First-principles data

DFT-PBE gives CaSrHf2O6 (Pmm2) an E_f of -3.26 eV/atom.
DFT-PBEsol gives MgSc2ZrO6 (P4/mmm) an E_f of -2.61 eV/atom.
DFT-PBE predicts that AgCu2Al (F-43m) has an E_f of -0.06 eV/atom.
MACE-MPA-0 (machine-learned potential) gives LaTiO3 (P3m1) an E_f of -3.05 eV/atom.
DFT-PBEsol gives Nd2CuS4 (I4/mmm) an E_f of -1.46 eV/atom.
DFT-PBE gives Mn3Zn9B5 (P-62m) an E_f of 0.33 eV/atom.
LAK gives LaRu3As2 (P6/mmm) (remark: doubtful: it includes the strain energy of another functional's geometry) an E_f of -0.57 eV/atom.
PET-OMat-S (machine-learned potential) predicts that CoNiRu (Imm2) has an E_f of 0.12 eV/atom.
PET-MAD-S 1.6 (machine-learned potential) gives CsNaCl2 (Cmcm) an E_f of -2.17 eV/atom.
DFT-PBE predicts that Ta2NbC3 (C2/m) (chemically ordered, C2/m) has an E_f of -0.65 eV/atom.
PET-OMat-S (machine-learned potential) predicts that Zr2NbC (P63/mmc) has an E_f of -0.35 eV/atom.
DFT (LDA) predicts that VSnS2Se2 (P3m1) (remark: doubtful: it includes the strain energy of another functional's geometry) has an E_f of -0.54 eV/atom.
SevenNet-0 (machine-learned potential) predicts that β-LiGaO2 has an E_f of -2.06 eV/atom.
optB88-vdW predicts that Bi2TeSe (P3m1) has an E_f of -0.27 eV/atom.
MACE-MPA-0 (machine-learned potential) predicts that Si2GeP4 (P21/m) has an E_f of 0.09 eV/atom.
MS2 predicts that SiTi (I-4m2) (remark: doubtful: it includes the strain energy of another functional's geometry) has an E_f of -0.19 eV/atom. When SiTi (Pnma) is measured, the formation enthalpy is -143 kJ/mol (mass spectrometry).